compound  space group  system  method  result  measured
PbCoRuO6  P312  -1.5% [0001] uniaxial strain  DFT-PBEsol  V/N 11.9 Å3/atom  -
wolframite-type ScNbO4  P2/c  -  DFT-r2SCAN  calculated bandgap 3.98 eV  band gap 4.8 eV (monoclinic wolframite-type, powder, UV-vis diffuse reflectance)
Ag2ScO4  I4_1/a  -  MACE-MPA-0 (machine-learned potential)  enthalpy of formation -1.38 eV per atom  -
Ru2Mo3  R-3m  -  DFT-PBEsol  DOS within ~0.2 eV of EF 0.844 states/eV per atom  -